DFT results

Compound  Symmetry  System  Theory  Calculated band gap [eV]  experimental value
B1 lithium chloride  -  +3% (110) biaxial strain, out-of-plane dimension fixed  DFT (r2SCAN)  7.0  unstrained LiCl (rock-salt, Fm-3m): band gap = 9.5 eV (approximate)
calcite-type cadmium(II) carbonate  -  uniaxial ε_[0001] = +1.5%, ε<sub>⊥</sub> = 0  optB88-vdW  2.7  -
zinc blende gallium(III) arsenide  -  +1.5% strain applied along the [001] axis  PBE0  1.8  unstrained GaAs (sphalerite, F-43m): band gap = 1.43 eV (at Γ)
zinc-blende ZnS  F-43m  +1% uniaxial strain along [111], other dimensions held  DFT (PBE)  2.2  unstrained ZnS (cubic, F-43m): band gap = 3.68 eV (298 K)
hexagonal close-packed osmium  -  P = 3 GPa  DFT (r2SCAN)  0.0  Os (P63/mmc) at ambient pressure: band gap = 0 eV (a metal, no gap)
kotulskite (PdTe)  P63/mmc  -3.6% uniaxial strain along [0001]  DFT (PBEsol)  0.0  unstrained PdTe (NiAs type, P63/mmc): band gap = 0 eV (a metal, no gap)
rutile germanium oxide  P4<sub>2</sub>/mnm  +1% (001) biaxial strain, out-of-plane dimension fixed  DFT (PBE)  1.4  unstrained GeO2 (rutile, P42/mnm): band gap = 4.68 eV (10 K, optical absorption)
Na<sub>2</sub>HgSe<sub>2</sub>  I4/mmm  -  PBEsol+D3  1.0  -
K2MgZnF6  Fm-3m  -  DFT (r2SCAN)  6.5  -
cubic perovskite potassium magnesium trifluoride  Pm-3m  cell parameters taken from RbMgF<sub>3</sub>  WC  6.8  -
GeSiC2  R3m  -  PBE0@PBE  1.6  -
KBr (potassium bromide)  Pm-3m  -  PBE0  5.9  KBr (NaCl structure, Fm-3m): band gap = 7.49 eV
antiperovskite potassium auride oxide  -  -  PBE0@PBE  2.6  -
wurtzite indium(III) nitride  P6<sub>3</sub>mc  -0.5% strain applied along the [0001] axis  DFT (PBE)  0.0  unstrained InN (P63mc): band gap = 0.7 eV (300 K, direct)
cubic boron monoarsenide  -  -  GW (G₀W₀@PBE)  1.8  band gap = 1.8 eV (approximate value)
GaBP<sub>2</sub>  P3m1  +2% isotropic strain within the (0001) plane  DFT (PBEsol)  0.4  -
rock salt hafnium monocarbide  -  -  PW91  0.0  -
hexagonal diamond Si  P63/mmc  -  WC  0.3  band gap = 1.2 eV (4-layer polytype, optical transmission)
rock salt barium sulphide  -  +0.75% isotropic strain within the (111) plane  DFT (PBE)  2.2  unstrained BaS (rock salt, Fm-3m): band gap = 3.78 eV (indirect)
fcc palladium  -  P = 20 GPa  DFT (LDA)  0.0  Pd (Fm-3m) at ambient pressure: band gap = 0 eV (a metal, no gap)
cuprite dicopper oxide  -  +1.5% strain applied along the [001] axis  GW (G₀W₀@PBEsol)  1.2  unstrained Cu2O (cuprite, Pn-3m): band gap = 2.1 eV
BeZnSeTe  R3m  -  DFT (PBEsol)  1.4  -
PtIn2  Fm-3m  -  MS2  0.0  -
CdPbSnSe3  P3m1  -  BLYP  0.5  -